cotunnite (lead dichloride) (space group Pnma, no. 62), (010) slab, 9.0 Å slab by DFT (PBEsol) -> electron affinity 3.54 eV
ordered AlAs₀.₅Sb₀.₅ (100) (space group P4̄m2, no. 115), 19.1 Å slab by revTPSS -> electron affinity 4.32 eV
In₂CS (112̄0) (space group R3m, no. 160), 5.7 Å slab by DFT (LDA) -> electron affinity 4.61 eV
zincblende aluminium arsenide (110) (space group F4̄3m, no. 216), 10.1 Å slab by HSE06@PBE -> electron affinity 4.29 eV [lab value: AlAs (F-43m): electron affinity = 3.5 eV (approximate value)]
BaMoS₄ (001) (space group I4₁/a, no. 88), 16.2 Å slab by DFT (PBEsol) -> electron affinity 4.65 eV
CuZnO₂ (110) (space group Pmma, no. 51), 7.9 Å slab by r2SCAN+D3(BJ)-ATM -> electron affinity 4.64 eV
HfTiO4 (space group P-421m), (001) surface, 18.5 Å film by HSEsol -> electron affinity 1.98 eV
SnSSe (space group P63mc), sheet, 2 layers by DFT (LDA) (remark: doubtful) -> electron affinity 5.71 eV
rocksalt rubidium chloride (001) (space group Fm3̄m, no. 225), 6.5 Å slab by r2SCAN+D3(BJ) -> electron affinity 0.76 eV [lab value: RbCl (Fm-3m): electron affinity = 0.5 eV (film, photoelectric yield with synchrotron radiation)]
corundum-type rhodium sesquioxide (0001), 7.0 Å slab by DFT (PBE) -> electron affinity 4.57 eV
hexagonal zinc telluride (112̄0) (space group P6₃mc, no. 186), 8.7 Å slab by TPSS -> electron affinity 3.24 eV [lab value: ZnTe (F-43m): electron affinity = 3.53 eV]
GaAlSbAs (112̄0) (space group R3m, no. 160), 8.3 Å slab by DFT (LDA) -> electron affinity 4.10 eV
Mg₂CdO₃ (100) (space group C2/m, no. 12), 19.8 Å slab by DFT (r2SCAN) -> electron affinity 2.54 eV
zincblende gallium(III) nitride (110), 9.5 Å slab by MS2 -> electron affinity 4.13 eV [lab value: GaN (P63mc): electron affinity = 4.1 eV (n-type)]
3R-LaCuO₂ (112̄0), 5.8 Å slab by DFT (LDA) -> electron affinity 1.90 eV
thallium indium sulfide-II (112̄0) (space group R3̄m, no. 166), 3.8 Å slab by DFT (PBEsol) -> electron affinity 4.18 eV